First-principles data

According to PBEsol, Mg6ZrS8 (I4/mmm) has a theoretical largest eigenvalue gap in the neighborhood of the Fermi level of 1.883 eV and a theoretical energy gap between occupied and unoccupied states of 1.883 eV.

According to HSE06, CsSrF3 (P4/mbm) has a theoretical largest eigenvalue gap in the neighborhood of the Fermi level of 8.434 eV and a theoretical energy gap between occupied and unoccupied states of 8.434 eV.

At the HSE06 level, a Na-for-Ba substitution in Ba2BiTaO6 (R-3) (1 in 6) shows a theoretical largest eigenvalue gap in the neighborhood of the Fermi level of 2.842 eV, a theoretical energy gap between occupied and unoccupied states of 0.667 eV, a total spin magnetic moment of the cell of 1 μ_B and a largest on-site spin moment of 0.176 μ_B. When Ba2BiTaO6 (R-3) is measured, the band gap is 3.2 eV (film, 40 nm, optical absorption).

At the HSE06 level, a S-for-Te substitution in Na3TeF (Pm-3m) (1 in 8) shows a theoretical largest eigenvalue gap in the neighborhood of the Fermi level of 3.159 eV and a theoretical energy gap between occupied and unoccupied states of 3.159 eV.

At the HSE06 level, LiF2H (R-3m) shows a theoretical largest eigenvalue gap in the neighborhood of the Fermi level of 10.73 eV and a theoretical energy gap between occupied and unoccupied states of 10.73 eV.

According to r2SCAN, a neutral Te vacancy (site 1 of 2) in Ba2GeO2Te2 (P2_1/m) (28-atom cell) has a theoretical largest eigenvalue gap in the neighborhood of the Fermi level of 1.603 eV and a theoretical energy gap between occupied and unoccupied states of 1.603 eV.

At the r2SCAN level, an Ag-for-Cu substitution in ordered CuBS0.5Se1.5 (C2) (1 in 8) shows a theoretical largest eigenvalue gap in the neighborhood of the Fermi level of 1.666 eV and a theoretical energy gap between occupied and unoccupied states of 1.666 eV.

At the HISS level, Fe substituting for Ga in chalcopyrite CuGaS2 (I-42d) (1 in 8) shows a theoretical largest eigenvalue gap in the neighborhood of the Fermi level of 1.706 eV, a theoretical energy gap between occupied and unoccupied states of 1.706 eV, a total spin magnetic moment of the cell of 5 μ_B and a largest on-site spin moment of 3.942 μ_B. Measurements on undoped CuGaS2 (chalcopyrite, I-42d) find a band gap of 2.5 eV (298 K, direct).

At the PBEsol level, a Cu-for-Si substitution in β-Y2Si2O7 (C2/m) (1 in 6) shows a theoretical largest eigenvalue gap in the neighborhood of the Fermi level of 3.806 eV and a theoretical energy gap between occupied and unoccupied states of 0.494 eV.

According to EV93, a neutral S vacancy (site 2 of 4) in Cd3Zn3S4Te2 (P3m1) (36-atom cell) has a theoretical largest eigenvalue gap in the neighborhood of the Fermi level of 0.934 eV and a theoretical energy gap between occupied and unoccupied states of 0.934 eV.

According to WC, a S-for-Te substitution (4-fold site) in K6InTe4Cl (P6_3mc) (1 in 16) has a theoretical largest eigenvalue gap in the neighborhood of the Fermi level of 2.038 eV and a theoretical energy gap between occupied and unoccupied states of 2.038 eV.

At the LDA level, a Cr-for-Ag substitution in AgNCO (Cmcm) (1 in 8) (remark: doubtful: the moment doesn't fit the electron count, so bands are partly filled on this k-mesh) shows a theoretical largest eigenvalue gap in the neighborhood of the Fermi level of 0.632 eV and a theoretical energy gap between occupied and unoccupied states of 0.000 eV. Experimentally, undoped AgNCO (Cmcm) has an optical gap of 4.0 eV (optical).

At the r2SCANh level, a Br-for-O substitution (next to 1 Cr) in In2CrTeO8 (Cmmm) (1 in 16) (remark: doubtful) shows a theoretical largest eigenvalue gap in the neighborhood of the Fermi level of 1.007 eV and a theoretical energy gap between occupied and unoccupied states of 1.007 eV.

At the HSE06 level, a neutral Sr vacancy in SrBi2ZrO6 (R3) (40-atom cell) shows a theoretical largest eigenvalue gap in the neighborhood of the Fermi level of 3.203 eV and a theoretical energy gap between occupied and unoccupied states of 3.203 eV.

According to r2SCAN+D3(BJ)-ATM, a Bi-for-Hf substitution in CaLa2HfO6 (R3) (1 in 4) has a theoretical largest eigenvalue gap in the neighborhood of the Fermi level of 2.874 eV and a theoretical energy gap between occupied and unoccupied states of 0.424 eV.

At the r2SCAN+D3(BJ) level, a neutral Ga vacancy in Sr3Ga2As4 (C2/c) (36-atom cell) shows a theoretical largest eigenvalue gap in the neighborhood of the Fermi level of 0.537 eV and a theoretical energy gap between occupied and unoccupied states of 0.132 eV.

At the PBE0 level, CdCrF6 (R-3) (remark: doubtful) shows a theoretical largest eigenvalue gap in the neighborhood of the Fermi level of 3.855 eV.

According to HSE06, a Pt-for-Ag substitution in Ag2BiAlS4 (Pmn2_1) (1 in 8) has a theoretical largest eigenvalue gap in the neighborhood of the Fermi level of 1.677 eV and a theoretical energy gap between occupied and unoccupied states of 0.000 eV.

According to HSE06, neutral interstitial Te in SrPbTeO6 (P312) (27-atom cell) has a theoretical largest eigenvalue gap in the neighborhood of the Fermi level of 2.524 eV and a theoretical energy gap between occupied and unoccupied states of 2.524 eV.

According to PBEsol, a Te-for-P substitution in ordered BeSnP0.5As1.5 (C2) (1 in 6) has a theoretical largest eigenvalue gap in the neighborhood of the Fermi level of 0.537 eV and a theoretical energy gap between occupied and unoccupied states of 0.000 eV.

At the PBE0 level, Ba3SrNb2O9 (P-3m1) shows a theoretical largest eigenvalue gap in the neighborhood of the Fermi level of 5.213 eV and a theoretical energy gap between occupied and unoccupied states of 5.213 eV.

At the r2SCAN level, a Sb-for-Al substitution in delafossite AgAlO2 (R-3m) (1 in 16) shows a theoretical largest eigenvalue gap in the neighborhood of the Fermi level of 1.396 eV and a theoretical energy gap between occupied and unoccupied states of 0.000 eV. Experiment gives undoped AgAlO2 (3-layer polytype, R-3m) a band gap of 3.2 eV (powder, diffuse reflectance).

According to HSE06, Ga substituting for Al in K2Al2O3F2 (C2/m) (12.5% Ga) has a theoretical largest eigenvalue gap in the neighborhood of the Fermi level of 5.647 eV and a theoretical energy gap between occupied and unoccupied states of 5.647 eV.

At the HSE06 level, Ca2HgI4 (R-3m) shows a theoretical largest eigenvalue gap in the neighborhood of the Fermi level of 3.912 eV and a theoretical energy gap between occupied and unoccupied states of 3.912 eV.